DFT results

1. SrReF6 [R-3m]: DFT-HSE06 average volume per atom 13.9 Å³/atom
2. InTi4SiC2 [P-6m2]: HSE12s lowest zone-center optical phonon frequency (negative if imaginary) 86.27 1/cm
3. carbon disulphide [P4_2/mnm]: rVV10 electron band mass 1.03 m_0
4. elpasolite GaKCs2F6, under uniaxial strain of +3% in the [001] direction: DFT-HSE06 electron band mass 0.47 m_0
5. ordered Si0.5Ge0.5 [P-4m2], (100)-plane biaxial strain: +0.5%: B3LYP threshold energy for strong absorption (10 per micrometer) 3.199 eV, reflectance R at λ = 589 nm 32.20 %, refractive index at a wavelength of 589 nm 3.623, imaginary part of the refractive index at 589 nm 0.028, refractive index at a wavelength of 193 nm 1.793, imaginary part of the refractive index at 193 nm 3.330
6. La3B2C2As2 [C2/m]: SCAN (remark: doubtful: it includes the strain energy of another functional's geometry) formation energy from the elements -0.66 eV atom⁻¹
7. Ni5PdIn9 [P31m]: HSE12s N(E) within ~0.4 eV of EF 0.259 states/eV per atom
8. rock-salt zinc(II) oxide [Fm-3m], under uniaxial strain of -0.5% in the [111] direction: PBEsol+D3(BJ) (remark: doubtful) hole effective mass (harmonic mean over directions) 0.747 m_0 [experimental value: unstrained ZnO (P63mc): hole mass 0.59 m_e (overall value)]
9. InRuMg [Amm2], -3.6% equibiaxial strain in (001), other strain components zero: DFT-r2SCAN N(E) within ~0.2 eV of EF 0.347 states/eV per atom, strain energy 43.22 meV atom⁻¹, average in-plane stress (tensile positive) -12.43 GPa
10. AlSc6N7 [I4/mmm], P = 4.5 GPa: DFT-HSE06 calculated energy gap 0.94 eV
11. Ba3FeSb2O6 [P-3m1]: DFT-PBEsol formation energy from the elements -1.88 eV atom⁻¹
12. mercuric cyanamide [R-3m]: GLLB-SC calculated energy gap 1.71 eV
13. C18H10Br2N2 [P2_1/c]: HSE06+D3 average volume per atom 11.0 Å³/atom
14. calcium tellurite [P2_1/c]: G0W0+BSE binding energy of the lowest zero-momentum exciton 0.715 eV, E_opt (first bright exciton) 4.444 eV, refractive index at λ = 589 nm from the Bethe–Salpeter equation 2.128
15. PtNbSTe3 [P3m1]: optPBE-vdW formation energy from the elements -0.48 eV atom⁻¹
16. Ta3W2Nb4 [P-3m1]: BEEF-vdW (remark: doubtful) N(E) within ~0.2 eV of EF 1.078 states/eV per atom
17. Mo4N3 [I4/mmm]: SCAN N(E) within ~0.2 eV of EF 0.900 states/eV per atom
18. C14H24Pb2 [C2/m]: GW (G₀W₀@r2SCAN) calculated energy gap 6.82 eV
19. GaNi3 [I4/mmm]: DFT-PBEsol average volume per atom 11.1 Å³/atom
20. hafnium trisulphide [Cmcm], (010)-plane biaxial strain: -1%: HSE06+D3 calculated direct gap Eg,dir 1.748 eV, strain energy 2.271 meV atom⁻¹, average in-plane stress (tensile positive) -1.616 GPa [experimental value: HfS3 (monoclinic ZrSe3-type, P21/m): smallest direct gap 2.3 eV (nanostructure, UV-vis-NIR absorption)]
21. ordered Ga0.8Al0.2P0.6Sb0.4 [Imm2]: DFT (LDA) hole effective mass (harmonic mean over directions) 0.132 m_0
22. Hg3GeO4 [P1], (100)-plane biaxial strain: -1.5%: r2SCAN+D3(BJ) strain energy 2.738 meV atom⁻¹, average in-plane stress (tensile positive) -1.468 GPa
23. Pd2Cu2Sn [C2/m]: DFT-r2SCAN shortest Pd nearest-neighbour distance 2.670 Å, longest Pd bond length in the first coordination shell 2.919 Å
24. PdFeS2 [P-6m2]: DFT-HSE06 (remark: doubtful) average volume per atom 17.0 Å³/atom
25. CoMnTi2Sb2 [R3m]: DFT (LDA) net magnetization 0.33 Bohr magnetons per atom
26. C2H6Zn [P2_1/c]: rVV10 average volume per atom 9.6 Å³/atom [experimental value: volume 10.61 Å³/atom (150 K, diffraction)]
27. ZnSn2S3 [I4/mmm]: rVV10 average volume per atom 23.8 Å³/atom
28. U2N3I3 [Pm]: rVV10 formation energy from the elements -1.12 eV atom⁻¹
29. cadmium(II) selenide [Fm-3m]: DFT-r2SCAN cell parameter a 5.691 Å, ρ 6.897 g/cc, average distance from each atom to its closest neighbor 2.845 Å, shortest Cd nearest-neighbour distance 2.845 Å, longest Cd bond length in the first coordination shell 2.845 Å [experimental value: CdSe (cadmoselite, wurtzite type, P63mc): density 5.66 g/cm³ (X-ray density)]
30. CoFeY2Ge4 [P1]: DFT-PBEsol formation energy from the elements -0.65 eV atom⁻¹
31. SnGa3Pd2Sc6 [I4mm]: DFT-PBEsol formation energy from the elements -0.72 eV atom⁻¹
32. MoCr3Al2C2 [P3m1], +1% biaxial strain in the (10-10) plane, other dimensions held: DFT-PBEsol N(E) within ~0.2 eV of EF 0.787 states/eV per atom, strain energy 3.527 meV atom⁻¹, average in-plane stress (tensile positive) 4.721 GPa